DFT results

According to HSE06@PBE, Mg2GeO2Se2 (space group Cm) has a calculated Eg of 1.62 eV. At the DFT-PBE level, Cd3S2Te (space group P3m1) shows an enthalpy of formation of -0.55 eV/atom. At the DFT-r2SCAN level, InPO4 (space group P3121) (+1.5% shear strain between [1-100] and [11-20]) shows a mean nearest-neighbour distance of 1.619 Å, a minimum first-shell distance around In of 2.030 Å and a longest In bond length in the first coordination shell of 2.063 Å. At the PBE+D3(BJ) level, MoSeTe (space group R3m) shows a lattice parameter a of 3.388 Å, a lattice parameter c of 19.59 Å, a volumetric mass density of 7.739 g/cm³, a mean nearest-neighbour distance of 2.593 Å, a minimum first-shell distance around Mo of 2.536 Å and a longest Mo bond length in the first coordination shell of 2.707 Å. At the PW91 level, alpha-Co (space group P6_3/mmc) (+1.6% (0001) biaxial strain) shows a magnetization M of 1.55 μ_B/atom. When unstrained Co (P63/mmc) is measured, the saturation moment per atom is 1.7 μB (0 K). According to DFT (LDA), FeSb (space group Cmcm) (-2.4% (001) biaxial strain) has an electronic density of states near the Fermi level (within about 0.4 eV) of 0.850 states/eV per atom and a largest local magnetic moment (spin contribution) of 1.609 μB. At the DFT-r2SCAN level, Nb3Sc (space group P2/m) (uniaxial [100] strain of -3%, laterally clamped) shows an electronic density of states near the Fermi level (within about 0.2 eV) of 1.191 states/eV per atom. According to r2SCAN+D3(BJ), antifluorite Li2O has a calculated Eg of 5.76 eV. When Li2O (Fm-3m) is measured, the band gap is 8.0 eV. At the CHGNet 0.3.0 (machine-learned potential) level, Ru3CoSi4 (space group Pm) (-1.5% axial strain in the [100] direction) shows an atomic volume of 13.1 Å3/atom. According to DFT-PBEsol, Fe2InAgTe4 (space group I-42m) (+1.5% (001) biaxial strain, out-of-plane dimension fixed) has a magnetization M of 0.00 μ_B/atom. According to DFT-PBE, TiAl2BaO6 (space group R32) (remark: doubtful: it includes the strain energy of another functional's geometry) has an enthalpy of formation of -2.75 eV/atom. According to DFT-PBEsol, a 2D sheet of CdCl2 (+2% in-plane biaxial strain) has an ionisation energy of 8.00 eV. According to DFT-r2SCAN, In2AlP2Sb (space group Imm2) has an atomic volume of 26.7 Å3/atom. At the DFT-PBEsol level, Nb2Pd3Se8 (space group Pbam) (+2% (001) biaxial strain) shows an atomic volume of 23.0 Å3/atom. At the SCAN level, Ag3Cl2Br (space group Immm) (remark: doubtful) shows a hole conductivity effective mass (directional harmonic mean) of 0.704 m₀. At the DFT-r2SCAN level, WMnSr2O6 (space group Fm-3m) (using the Sr2CuWO6 cell parameters) shows a mean nearest-neighbour distance of 2.102 Å and a mean Mn-site bond distance (CN = 6) of 2.057 Å. According to DFT-r2SCAN, Cr2Ti3N5 (space group C2/m) has a calculated Eg of 0.00 eV. At the PET-OMat-S (machine-learned potential) level, PbZnAg4Li2 (space group R-3m) (-3.6% (0001) biaxial strain) shows an atomic volume of 17.4 Å3/atom. According to PET-MAD-S 1.6 (machine-learned potential), cubic perovskite PbCsF3 has a bulk modulus B of 43 GPa. At the DFT-PBE level, SiO2 (space group Pna2_1) (+0.75% [100]/[010] shear strain) shows an E(ε) − E(0) of 0.080 meV atom⁻¹ and a shear component of the stress tensor of 0.219 GPa. At the DFT-PBEsol level, Zn2MgO3 (space group R3) (P = 5 GPa) shows a hole conductivity effective mass (directional harmonic mean) of 0.715 m₀. At the SevenNet-0 (machine-learned potential) level, NbZr2HfO8 (space group P-4m2) shows a bulk modulus B of 158 GPa. According to DFT-PBE, InCr3N4 (space group Pm-3m) (remark: not the ground state) has an atomic volume of 10.3 Å3/atom. According to DFT-PBEsol, GaTlSSe (space group P4/mmm) (remark: doubtful: it includes the strain energy of another functional's geometry) has an enthalpy of formation of -0.27 eV/atom.